First-principles data

Q: What does MS0 give for a neutral scandium-on-aluminum antisite in Sc2Pt3Al intermetallic (R-3m) (24 atoms per supercell)?
A: The D(E) averaged from about 0.4 eV below to about 0.4 eV above EF is 0.509 states/eV per atom.

Task: estimate the PET-OMAD-S (machine-learned potential) result for La6NSe3S2 (C2/m).
Answer: minimum optical phonon frequency ω_min at the Γ point (imaginary modes negative) 56.10 cm^-1

Task: estimate the MACE-MPA-0 (machine-learned potential) result for Nb3V3Pt2 intermetallic (R32).
Answer: bulk modulus B0 202 GPa

Q: What does HISS give for PbSbO2I(100) surface (Cmcm) (11.5 Å slab)?
A: The calculated band gap is 2.66 eV.
Experiment gives bulk PbSbO2I (alloy, I4/mmm) a band gap of 2.48 eV (UV/Vis diffuse reflectance).

Task: estimate the vdW-DF-cx result for Sn substituting for In (next to 4 As) in In4AlN2As3 (Cm) (1 in 12) (remark: doubtful: it includes the strain energy of another functional's geometry).
Answer: substitutional energy 0.13 eV

Q: What does LDA give for a neutral Sb vacancy (site 1 of 7) in In2Ga5Sb7 (R3m) (42-atom cell, from the pure elements) (remark: doubtful: it includes the strain energy of another functional's geometry)?
A: The formation enthalpy is 3.24 eV.

Q: What does HSEsol+SOC give for a (110)-oriented surface of barium zinc phosphide BaZnP (C2/m) (11.7 Å slab) (remark: doubtful: this k-mesh is coarse for a metal)?
A: The E_vac − E_VBM is 2.82 eV.

Q: What does SOGGA give for ordered Cd0.2Zn0.8Se0.8Te0.2 (R3m) (remark: doubtful: it includes the strain energy of another functional's geometry)?
A: The E_f is -0.50 eV atom⁻¹.

Q: What does HISS give for MoSSe (R3m)?
A: The calculated band gap is 1.43 eV.
As measured, MoSSe (P3m1) has an optical gap of 1.68 eV (film, 1 layer, photoluminescence).

Task: estimate the HISS result for ordered Ta0.5Nb0.5As0.25P1.75 (P1).
Answer: calculated band gap 0.00 eV

Task: estimate the LDA result for substitutional arsenic on the tellurium site (next to 3 Sb) in GeSb2Se2Te2 (Cm) (1-in-12 replacement).
Answer: substitutional energy 0.22 eV

Task: estimate the r2SCAN+D3(BJ) result for a neutral native oxygen interstitial in caesium zirconate (Cmcm) (36 atoms per supercell).
Answer: calculated largest energy gap near the Fermi level 4.394 eV and calculated HOMO-LUMO gap 4.394 eV

Q: What does mTASK give for GaAl2B2N5 (Imm2)?
A: The calculated band gap is 4.04 eV.

Q: What does PBEsol give for Nb8CuRh7 intermetallic (C2/m) (distant dopant pair)?
A: The D(E) averaged from about 0.4 eV below to about 0.4 eV above EF is 0.843 states/eV per atom and the pair binding energy (negative = bound) is 0.023 eV.

Task: estimate the r2SCAN result for NbMo3S4Se4 (P-6m2).
Answer: D(E) averaged from about 0.4 eV below to about 0.4 eV above EF 0.209 states/eV per atom

Task: estimate the PBEsol result for Co substituting for Al (site 1 of 3) in TaRh4Al5 (P4/mmm) (1 in 20).
Answer: D(E) averaged from about 0.4 eV below to about 0.4 eV above EF 0.394 states/eV per atom, near-EF spin polarization -22.77 %, net μ_spin per cell 2.228 Bohr magnetons and highest spin magnetic moment among all atomic sites 1.758 Bohr magnetons